DFT results

[Boltzmann equation in r2SCAN] monoclinic GeHgRb2Te6Zn2 (C2/c, No. 15), temperature: 300: direction-averaged lattice contribution to the thermal conductivity at 300 K from Boltzmann transport theory at the r2SCAN level = 0.29 W m⁻¹ K⁻¹, r2SCAN BTE phonon thermal conductivity κph in the direction of poorest heat conduction at 300 K = 0.21 W m⁻¹ K⁻¹, lattice thermal conductivity anisotropy ratio κ_max/κ_min at 300 K (BTE, r2SCAN) = 1.66, r2SCAN average phonon linewidth-to-frequency ratio at 300 K = 5.4 %, wave-like tunneling fraction of the lattice thermal conductivity at 300 K calculated with r2SCAN = 48 %
[r2SCAN] Ge4Te5 (P-3m1): B0 = 24 GPa
[r2SCAN] monoclinic C3Nb4O2 (C2/m, No. 12): B0 = 239 GPa
[r2SCAN] C14 Laves phase Tc2Zr: mass density = 9.34 g/cm^3, cohesive energy = 6.42 eV atom⁻¹, DOS at EF = 0.904 per eV per atom
[r2SCAN's bands with HSE06's correction to the gap (with spin-orbit coupling)] tetragonal Ga2Te5 (I4/m, No. 87), temperature: 600, carriers: holes, doping: 19: calculated band gap with SOC = 1.46 eV; vs observed: Ga2Te5 (I4/m): smallest direct gap = 1.36 eV (film, optical absorption corrected for scattering)
[r2SCAN] orthorhombic F4LuRb (Cmcm, No. 63): E_form = -3.90 eV atom⁻¹
[r2SCAN+rVV10] hexagonal CsS3Ta (P6_3/mmc, No. 194): calculated energy gap = 0.00 eV
[the Boltzmann equation for a metal (on r2SCAN's electron-phonon coupling, with PBEsol's spin-orbit correction)] cubic BiNiZr (F-43m, No. 216): r2SCAN electron mean free path at 300 K, including any spin-orbit correction = 2.5 nm, intrinsic (phonon-limited) resistivity ρ at 300 K = 57.36 μΩ·cm, ρ(300 K) for 8 nm × 8 nm wire (r2SCAN, SOC-corrected where applicable) = 67.4 μΩ·cm, Drude relaxation time at 300 K (r2SCAN, with any spin-orbit correction) = 5.1 fs, maximum-to-minimum directional resistivity ratio from r2SCAN with any spin-orbit coupling correction = 1.00, minimum over directions of the phonon-limited resistivity ρ at 300 K (r2SCAN, with SOC correction if any) = 57.36 μΩ·cm
[PBEsol] Ta2CuC (P63/mmc): B0 = 217 GPa
[r2SCAN+rVV10 with the gap of HSE06, with independent particles] tetragonal CsIn2NaTe4 (P4/mcc, No. 124): k (film, λ = 248 nm) = 1.63, film refractive index at 248 nm = 2.74
[anisotropic Eliashberg theory in r2SCAN] CInTi2 MAX phase: anisotropic Eliashberg Tc (r2SCAN) = 0.0 K; vs observed: superconducting temperature = 3.1 K
[r2SCAN+rVV10] tetragonal AlGa2InSb4 (I-42m, No. 121): E_form = -0.20 eV atom⁻¹
[HSE06] monoclinic AlGaO3 (C2/m, No. 12): calculated Eg (direct) = 5.20 eV; vs observed: AlGaO3 (alloy, R-3c): band gap = 6.45 eV (film, XPS energy-loss onset)
[r2SCAN] cubic K2Sb6Sn2Zn3 (I-43m, No. 217): net magnetic moment μ = 0.00 μB/atom
[HSE06] Ba2Hf7O16 (R-3): calculated Eg (direct) = 5.93 eV, calculated band gap with SOC = 5.71 eV
[HSE06] monoclinic Au2In2Mo9Se11 (C2/c, No. 15): net magnetic moment μ = 0.00 μB/atom